Simulation summary

According to MACE-MPA-0 (machine-learned potential), NbZrMo2Si8 in Amm2 (remark: doubtful: it relaxed to a cell whose proportions differ from the given one's by over 8%) has a wavenumber of the lowest-lying optical phonon at the Brillouin zone centre (negative if imaginary) of 85.93 cm^-1.
At the PET-OMAD-S (machine-learned potential) level, ordered Hf0.25Zr0.25Ti0.5Si2 in Cm (biaxially strained by +2.4% in the (001) plane, cell otherwise fixed) shows a strain energy per atom of 17.71 meV atom⁻¹ and an average in-plane stress (tensile positive) of 7.460 GPa.
According to DFT (PBE), a two-dimensional (2D) nanosheet of WVS2Te2 (both in-plane lattice constants changed by +3%) has a magnetic moment of 0.00 μ_B/atom.
At the PET-OMat-S (machine-learned potential) level, Hf2NbTi2C5 in Imm2 (biaxially strained by +2% in the (001) plane, cell otherwise fixed) shows a strain energy per atom of 16.34 meV atom⁻¹ and an average in-plane stress (tensile positive) of 10.98 GPa.
In the lab, GeO2 (P42/mnm) shows an optical gap of 5.35 eV (rutile, direct-allowed transition). At the hybrid DFT (HSE06) level, argutite (germanium(IV) oxide) shows a calculated Eg^dir of 3.736 eV.
When NbAs (I41md) is measured, the highest zone-centre phonon is 268 cm⁻¹ (at room temperature, by Raman spectroscopy, on a single crystal). At the DFT (PBEsol) level, niobium monoarsenide in I4_1md (using the NbP cell parameters) (remark: without LO-TO splitting) shows a highest Γ-point phonon frequency of 328 cm^-1.
According to DFT (PBE), ordered Ta0.5Nb0.5Sb in Imm2 (remark: without LO-TO splitting) has a highest Γ-point phonon frequency of 228 cm^-1.
According to r2SCAN+D3(BJ)-ATM, In3AsSb2 in Imm2 (+2.25% equibiaxial strain in (001)) has a strain energy per atom of 6.343 meV atom⁻¹ and an average in-plane stress (tensile positive) of 1.369 GPa.